DFT results

| crystal | symmetry | functional | remark | mean atomic volume [Å³/atom] | experiment |
|---|---|---|---|---|---|
| Mg2GeO4 | Fd-3m, no. 227 | GGA-PBEsol | - | 10.1 | volume = 10.01 Å³/atom (diffraction) |
| Au2Ca4Ge | R-3m, no. 166 | GGA-PBEsol | - | 25.8 | - |
| Hg2CuRh3Mg15 | C2/m, no. 12 | GGA-PBEsol | - | 19.5 | - |
| CBiO3 | R-3m | rVV10 | - | 13.9 | - |
| Ga4Ag3PdSrBa | I2_12_12_1, no. 24 | r2SCAN meta-GGA | - | 22.2 | - |
| Ti2GeWC4 | Cm, no. 8 | PET-MAD-S 1.6 (machine-learned potential) | - | 12.8 | - |
| ordered Cd0.5Hg0.5O | C2/m, no. 12 | MACE-MPA-0 (machine-learned potential) | - | 17.3 | volume = 15.04 Å³/atom (diffraction) |
| PtCoB2 | C2/m, no. 12 | GGA-PBEsol | - | 9.1 | - |
| Ba3IrO6 | C2/m | GGA-PBEsol | - | 16.5 | - |
| Cr3Nb2C2 | C2/m, no. 12 | r2SCAN meta-GGA | - | 11.0 | - |
| NbTiHf2N4 | I-4m2, no. 119 | GGA-PBEsol | - | 10.7 | - |
| Ga3PtSr | Cmcm, no. 63 | GGA-PBEsol | - | 19.7 | - |
| MoNi2Si3 | R3m | MACE-MPA-0 (machine-learned potential) | - | 13.9 | - |
| Mg5BeNiO8 | Immm | HSE06 hybrid DFT | - | 9.1 | - |
| CoNi5Al9 | R3 | PET-OMat-S (machine-learned potential) | - | 13.8 | - |
| PtSSe | Pm, no. 6 | HSE06+D3 | - | 19.7 | - |
| Hf2Br5I | Amm2 | rVV10 | - | 31.6 | - |
| In2CuAsTe2 | I-4m2, no. 119 | r2SCAN meta-GGA | - | 29.7 | - |
| BaSb2O4 | C2/m, no. 12 | MACE-MPA-0+D3(BJ) (machine-learned potential) | - | 20.8 | - |
| ZnCu6Ni | P4/mmm, no. 123 | r2SCAN meta-GGA | - | 11.5 | - |
| NiRu3Y2 | R-3m, no. 166 | r2SCAN meta-GGA | - | 17.0 | - |
| Ni3Ir2 | R-3m, no. 166 | PET-OMat-S (machine-learned potential) | - | 12.6 | - |
| Ca3MgF8 | Immm | PBE0 | - | 14.7 | - |
| ZnNi2Y3 | P4/mmm, no. 123 | r2SCAN meta-GGA | - | 20.2 | - |
| ordered Ba0.25Sr0.25Ca0.5Zr0.5Ti0.5O3 | R3m, no. 160 | GGA-PBEsol | - | 13.0 | - |
| Zr2CoGe2 | C2/m | r2SCAN meta-GGA | - | 16.8 | - |
| Ta2SrBa3O9 | P-3m1, no. 164 | OFR2 | - | 15.4 | Ta2SrBa3O9 (P63/mmc): volume = 16.34 Å³/atom (diffraction) |
| CdAg2GeS2Se2 | Fmm2, no. 42 | GGA-PBEsol | - | 23.9 | - |
| Ag6Zn5Li3 | Amm2, no. 38 | PET-OMAD-S (machine-learned potential) | - | 14.8 | - |
| Ni4La2P3 | I-4m2, no. 119 | GGA-PBEsol | - | 15.9 | - |
| inverse trirutile Cr2WO6 | P42/mnm | GGA-PBEsol | not the ground state | 10.2 | volume = 10.28 Å³/atom (diffraction) |
| SnZnTe2 | P63mc | PBEsol+D3(BJ) | - | 31.1 | - |